Simulation summary

With r2SCAN, we obtain for hexagonal intermetallic Ti$_{5}$Ga$_{4}$ [#193] ((0001) in-plane biaxial strain of -0.8%) a density of states within about 0.4 eV of the Fermi level of 0.976 states/eV per atom, an energy relative to the unstrained cell of 1.778 meV/atom and a mean in-plane stress, positive in tension of -2.382 GPa.
With PBE, we obtain for Ni an elastic constant C12 of 158.7 GPa, an elastic constant C44 of 129.9 GPa and a largest spin moment on one atom of 0.627 μB. In experiments on Ni (Fm-3m), the C12 is 147.3 GPa (fcc), the C44 is 122 GPa (single crystal, 298 K, zero magnetic field) and the ordered moment is 0.6 μB (for Ni, reduced to saturation at 0 K).
With r²SCAN+rVV10, we obtain for AgPO3 [R-3c] (remark: doubtful) a density of states within about 0.2 eV of the Fermi level of 0.161 states/eV per atom.
With PBEsol, we obtain for CuCo2O2S2 [Imma] (remark: doubtful) a density of states within about 0.4 eV of the Fermi level of 0.564 states/eV per atom.
Calculations on tetragonal intermetallic AgAuSn [#139] (under uniaxial strain of -1.5% in the [110] direction) with MACE-MPA-0 (machine-learned potential) yield an energy relative to the unstrained cell of 0.987 meV/atom and a uniaxial stress, positive in tension of -1.018 GPa.
Calculations on monoclinic Na$_{5}$Sb$_{5}$P$_{6}$H$_{2}$ [#8] with PBE yield a mean electron mass of 0.44 m_e.
With revPBE, we obtain for tetragonal BaZnNF [#129] a computed smallest direct gap of 1.622 eV.
Calculations on Au2CuSn3 [C2/m] with PET-MAD-S 1.6 (machine-learned potential) yield an energy of formation of -0.08 eV/atom.
Calculations on orthorhombic potassium sodium nickel fluoride KNaNiF$_{4}$ [#42] with CHGNet 0.3.0 (machine-learned potential) yield a volume of 14.6 Å³/atom.
With PET-OMat-S (machine-learned potential), we obtain for rhombohedral zirconium ruthenium nickel silicide Zr$_{2}$RuNiSi$_{2}$ [#166] a shear modulus (Hill average) of 42.57 GPa, a Young's modulus (Hill average) of 115.3 GPa, an elastic constant C11 of 171.8 GPa, an elastic constant C12 of 109.6 GPa, an elastic constant C13 of 107.6 GPa and an elastic constant C33 of 193.6 GPa.
Calculations on orthorhombic intermetallic Ag$_{3}$Cu$_{2}$NiSn$_{2}$ [#38] ((010) in-plane biaxial strain of -1.5%) with PET-OMat-S (machine-learned potential) yield a volume of 16.6 Å³/atom.
Calculations on SiO2 [I41/amd] with r²SCAN+D3(BJ) (remark: doubtful: it includes the strain energy of another functional's geometry) yield an energy relative to the P6222 structure of 167.8 meV/atom.
Calculations on 3R-MoS$_{2}$ with PBE+D3(BJ) yield an elastic constant C33 of 58.14 GPa, an elastic constant C44 of 23.48 GPa and a Poisson's ratio (Hill average) of 0.205. Experiment gives MoS2 (R3m) a C33 of 48.3 GPa (extrapolated to the bulk, at room temperature, by Raman spectroscopy of interlayer modes, on thin flakes of 2 to 13 layers) and a C44 of 16.9 GPa (3-layer polytype, Raman interlayer shear modes).
Calculations on tetragonal hafnium iron palladium silicide HfFePdSi$_{2}$ [#119] with PET-OMat-S (machine-learned potential) yield a shear modulus (Hill average) of 76.78 GPa, a Young's modulus (Hill average) of 201.1 GPa, an elastic constant C11 of 238.1 GPa, an elastic constant C12 of 154.5 GPa, an elastic constant C13 of 121.7 GPa and an elastic constant C33 of 318.9 GPa.
With RPBE, we obtain for Ru5Pt3Ag2 [Cmmm] a net moment of 0.14 μB/atom.
Calculations on tetragonal In$_{3}$P$_{2}$As [#119] with MACE-MPA-0 (machine-learned potential) yield a volume of 27.6 Å³/atom.
Calculations on tetragonal zinc cadmium mercury telluride Zn$_{2}$CdHgTe$_{4}$ [#111] with PET-OMat-S (machine-learned potential) yield a volume of 32.9 Å³/atom.
Calculations on rock-salt AgCl [#225] with PET-OMAD-S (machine-learned potential) yield a volume of 20.2 Å³/atom. When it is measured, the volume is 21.33 Å³/atom (diffraction).
With PBE, we obtain for tetragonal chromium phosphide Cr$_{3}$P [#82] ((001) in-plane biaxial strain of +1.5%) (remark: doubtful) a strain normal to the (001) plane of -1.222 %.
With LDA, we obtain for tetragonal ZrSiTe [#129] a lowest optical phonon at the zone centre (negative if imaginary) of 86.36 cm⁻¹.
With TPSS, we obtain for an atomically thin sheet of SiPH$_{6}$F a computed band gap of 4.94 eV.
Calculations on EuPtCd [Pnma] with PBE+U yield a lattice constant a of 7.546 Å, a lattice constant b of 4.419 Å and a lattice constant c of 8.762 Å. Measurements on it find a = 7.413 Å (Guinier powder X-ray diffraction, on the paper's own axes).
With r2SCAN, we obtain for half-Heusler ScPdSb a volume of 21.3 Å³/atom.
Calculations on Sc3AlO6 [Cm] with MACE-MPA-0 (machine-learned potential) yield a bulk modulus of 136 GPa.
Calculations on Pb2ZrSnO6 [P4mm] with HSE06@PBE yield a computed band gap of 3.54 eV.
Calculations on trigonal sodium lithium manganese fluoride NaLi$_{3}$Mn$_{2}$F$_{12}$ [#147] with r2SCAN yield a computed gap between filled and empty bands at the mesh's k-points, which can be wider than the band gap (0 if under 0.1 eV) of 3.26 eV.
Calculations on tetragonal cadmium antimonide Cd$_{7}$Sb [#123] with PBE yield a volume of 24.1 Å³/atom.
With LDA, we obtain for monoclinic SiGe$_{5}$ [#4] a hole mass (harmonic mean over directions) of 0.336 m_e.
With r²SCAN+D3(BJ), we obtain for orthorhombic niobium tungsten molybdenum sulfide NbWMo$_{2}$S$_{8}$ [#25] a volume of 18.2 Å³/atom.
With PBEsol, we obtain for rhombohedral intermetallic K$_{4}$PtNi [#166] (under uniaxial strain of +1% in the [1$\bar{1}$00] direction) (remark: doubtful) a density of states within about 0.2 eV of the Fermi level of 0.741 states/eV per atom and a largest spin moment on one atom of 0.000 μB.
Calculations on W2Mo2S7Se [Pm] with rev-vdW-DF2 (remark: doubtful: the k-points may have missed a band edge, or a crossing of bands) yield a mean electron mass of 0.60 m_e.
With PBE, we obtain for orthorhombic intermetallic FeCoPdCu [#47] ((001) in-plane biaxial strain of +1.5%) a density of states within about 0.2 eV of the Fermi level of 0.824 states/eV per atom, a mean Fermi velocity of 2.943 10⁵ m/s, a spin polarisation near the Fermi level of -61.46 % and a largest spin moment on one atom of 2.958 μB.